At the DFT-PBE level, CaF2-type nickel disilicide ((001) biaxial strain, ε = -1.5%) shows a volume of 13.3 A^3/atom. Experimentally, unstrained NiSi2 (Fm-3m) has a volume of 13.17 Å³/atom (diffraction).
According to rev-vdW-DF2, NbO2 in P-3m1 has a volume of 12.8 A^3/atom. Experiment gives NbO2 (I41/a) a volume of 11.68 Å³/atom (diffraction).
At the DFT-PBE level, a sheet of CuBr2 shows a minimum optical phonon frequency ω_min at the Γ point (imaginary modes negative) of 33.37 cm⁻¹.
At the DFT-r2SCAN level, Mg2CdZn3O6 in Pmmm ((001) biaxial strain, ε = -0.8%) shows a volume of 10.2 A^3/atom.